Calculated properties

Formula & Space group & System & Method & Remark & Result & experiment \\
\hline
Ti4Pd4Cu4Ga2AlIn & I-42m & - & AM05 & - & density of states N(E) averaged over approximately E$_F$ ± 0.4 eV 0.492 states/eV per atom & - \\
MgNb2O6 & P-31m & on the lattice of MgV2O6 & vdW-DF3-opt1 & - & calculated band-gap energy 3.0 eV & unstrained MgNb2O6 (Pbcn): optical gap = 4.2 eV (single crystal, 15 K, optical absorption edge) \\
octafluoronaphthalene (C$_{10}$F$_8$) & - & external pressure of 0.5 GPa & r2SCAN+D3(BJ) & - & longest C–neighbour distance in the first coordination sphere 1.435 angstrom; volume change -4.242 % & - \\
Y$_3$PtZn$_2$ & P$\bar{3}$m1 & - & AM05 & doubtful: it includes the strain energy of another functional's geometry & heat of formation -0.6 eV atom⁻¹ & - \\
Ir$_3$PdCu$_2$ & P4mm & - & BLYP & - & density of states N(E) averaged over approximately E$_F$ ± 0.2 eV 1.060 states/eV per atom & - \\
AlSbSe$_4$ & C2/m & - & HSEsol & - & calculated band-gap energy 0.0 eV & - \\
Mo (molybdenum) & - & (111)-plane biaxial strain: -2.25% & AM05 & - & calculated band-gap energy 0.0 eV & unstrained Mo (Im-3m): band gap = 0 eV (a metal, no gap) \\
BaVMnP$_2$ & I$\bar{4}$m2 & (001)-plane biaxial strain: -1.5% & DFT-PBEsol & doubtful & V/N 18 A^3/atom & - \\
BaSr$_2$Ti$_3$O$_9$ & P4/mmm & (100)-plane biaxial strain: +1% & DFT-HSE06 & - & calculated band-gap energy 3.1 eV & - \\
CsLaPb$_2$O$_6$ & P4/mmm & - & vdW-DF-cx & - & density of states N(E) averaged over approximately E$_F$ ± 0.2 eV 0.263 states/eV per atom & - \\
MoN & P63/mmc & - & WC & - & density of states N(E) averaged over approximately E$_F$ ± 0.2 eV 0.395 states/eV per atom & - \\
TaRh$_2$Al$_5$ & I4/mmm & - & BLYP & doubtful: it includes the strain energy of another functional's geometry & heat of formation -0.6 eV atom⁻¹ & - \\
MgHfTiAg & P4mm & - & DFT-r2SCAN & - & V/N 19 A^3/atom & - \\
Ca2B2SiO7 & P-421m & +2% uniaxial strain along [100], other dimensions held & PET-OMAD-S (machine-learned potential) & - & elastic strain energy 3.567 meV atom⁻¹; uniaxial normal stress (compression negative) 5.582 GPa & - \\
InNF & C2/m & - & rVV10 & - & calculated band-gap energy 2.2 eV & - \\
Ca4FeNi2C5 & C2/m & +3% biaxial strain in the (001) plane, other dimensions held & DFT-r2SCAN & not the ground state & magnetic moment per atom 0.2 μB per atom & - \\
Ca$_2$GeO$_4$ (calcium orthogermanate) & P2$_1$/c & - & DFT-PBEsol & - & calculated direct band gap 3.674 eV & - \\
TiNiSi$_3$ & Cmmm & - & DFT-PBEsol & - & density of states N(E) averaged over approximately E$_F$ ± 0.2 eV 0.282 states/eV per atom; Hill shear modulus 80.67 GPa; polycrystalline Young's modulus (Hill) 205.6 GPa; ν$_{VRH}$ 0.275; polycrystalline longitudinal elastic wave velocity v$_l$ 7.572 km s⁻¹; aggregate shear-wave velocity V$_S$ 4.221 km s⁻¹ & - \\
Ta$_2$Mo$_2$S$_7$Te & P3m1 & - & r2SCAN+D3(BJ) & - & V/N 20 A^3/atom & - \\
IrPt$_2$PdSi$_4$ & Pm & +2% biaxial strain in (010), no Poisson relaxation & r2SCAN+rVV10 & - & density of states N(E) averaged over approximately E$_F$ ± 0.2 eV 0.226 states/eV per atom & - \\
C6H8N10O10 & P-1 & at 3 GPa & rVV10 & - & electron effective mass m* 3.80 m_e & - \\
Hf$_4$IrZn$_3$ & Pmmm & - & DFT-r2SCAN & - & lowest ω$_{opt}$(Γ) (< 0 if imaginary) 44.63 1/cm & - \\
ZrS$_3$ (zirconium trisulfide) & Cmcm & [001] axis strained uniaxially by +0.5% & rev-vdW-DF2 & - & V/N 21 A^3/atom & - \\
Cd$_2$SeTe & P3m1 & sheared by +1.5% between the [0001] and [11$\bar{2}$0] axes & vdW-DF2 & - & elastic strain energy 0.222 meV atom⁻¹; shear stress component 0.135 GPa & - \\